Computed values

r2SCAN meta-GGA gives tetragonal Eu₃O₄Br (P4/mmm) an atomic volume of 17.9 Å3/atom. r2SCAN meta-GGA gives rhombohedral YGaS₂ (R3̄m) an atomic volume of 24.0 Å3/atom. r2SCAN meta-GGA gives triclinic Al₅Ge₂O₄(AsO₄)₅ (P1) an atomic volume of 13.7 Å3/atom. r2SCAN meta-GGA predicts that triclinic CsScH₂As₂O₈ (P1̄) has an atomic volume of 14.2 Å3/atom. In the lab, CsScH2As2O8 (P21/c) shows a volume of 13.90 Å³/atom (293 K, diffraction). r²SCAN+rVV10 predicts that rhombohedral CeNH (R3̄m) has an atomic volume of 13.7 Å3/atom. r²SCAN+rVV10 predicts that triclinic trizinc diphosphate (P1̄) has an atomic volume of 11.0 Å3/atom. In experiments on Zn3(PO4)2 (C2/c), the volume is 12.80 Å³/atom (diffraction). r2SCAN meta-GGA gives orthorhombic KNb₂Se₄ (Pmm2) an atomic volume of 25.8 Å3/atom. r²SCAN+U gives CrMoO6 (Pm) an atomic volume of 15.0 Å3/atom. r²SCAN+rVV10 predicts that YZrSb (I4/mmm) has an atomic volume of 25.1 Å3/atom. r2SCAN meta-GGA predicts that orthorhombic YRuIn (Pnma) has an atomic volume of 21.1 Å3/atom. r2SCAN meta-GGA predicts that KNa3O2 (Pn-3m) has an atomic volume of 16.1 Å3/atom. r2SCAN meta-GGA gives monoclinic AgCuZnCl₄ (Pc) an atomic volume of 24.4 Å3/atom. r²SCAN+rVV10 predicts that monoclinic BaBeS₂ (C2/c) has an atomic volume of 22.2 Å3/atom. GGA-PBE gives orthorhombic KPt (Cmcm) an atomic volume of 32.6 Å3/atom. r2SCAN meta-GGA gives KLiMoO4 (Cc) an atomic volume of 16.5 Å3/atom. GGA-PBE predicts that CsRh2Pb6 (P4/mbm) has an atomic volume of 31.4 Å3/atom.